Computed values

| Formula | Space group | Case | Theory | Remark | Result | experiment |
|---|---|---|---|---|---|---|
| LiSrIn | Pnma, No. 62 | wavelength: 300, thickness: 10 | PBE | - | minimum plasma energy over polarizations 1.73 eV; R(300 nm) 51 %; −Re(ε)/Im(ε) at a wavelength of 300 nm 0.83; perceptual lightness L* 85; CIE a* 0.00; b* component in CIE L*a*b* color space 4 | - |
| Cd2GeSe4 | I-4 | - | r2SCAN+rVV10 | - | average volume per atom 26.4 Å3/atom | - |
| Ba2GaGe3 | P-6m2, No. 187 | - | r2SCAN | - | average volume per atom 28.0 Å3/atom | - |
| CaGa7 | Fm-3m, No. 225 | wavelength: 633, thickness: 10 | PBEsol | - | CIELAB chroma C*ab 1; solar absorptance of a flat surface 12 %; visible light transmittance of a 10 nm thick film 12 %; width of the photon-energy range with indefinite permittivity 0.00 eV | - |
| NiSbAs | Pmn21 | - | PBEsol | - | relative temperature coefficient of the electron-phonon resistivity, d(ln ρ)/dT, at 300 K 0.36 % per K | - |
| Na2CuSbCl6 | R3 | - | r2SCAN+rVV10 | - | average volume per atom 24.8 Å3/atom | - |
| LiSrN | Pnma, No. 62 | - | optB86b-vdW | - | formation enthalpy -0.63 eV atom⁻¹ | - |
| CaCu2H4 | P4/mmm | - | r2SCAN | - | formation enthalpy -0.12 eV atom⁻¹ | - |
| Nb2B | Cmcm, No. 63 | - | PBEsol | - | ωln 23.5 meV; defect-free London length λL 42 nm; clean-limit coherence length 799 nm; λep⟨(ħω)²⟩ 372 meV² | - |
| HgNiBr4 | R-3m, No. 166 | element: Ni | PBEsol+U+V | - | average U value from linear response theory 6.22 eV; mean extended Hubbard parameter V for metal–ligand pairs (linear response) 0.12 eV; d character of the VBM (PBEsol+U+V) 0.0 % | - |
| Ta4AlP | P4/mcc, No. 124 | - | r2SCAN | - | net magnetic moment μ 0.00 μB/atom | - |
| SnO2 | Pnma, No. 62 | - | r2SCAN+rVV10 | without LO-TO splitting | highest-frequency Γ mode without LO–TO splitting 771 cm⁻¹ | SnO2 (rutile (cassiterite), P42/mnm): highest zone-centre phonon = 773 cm⁻¹ (Raman) |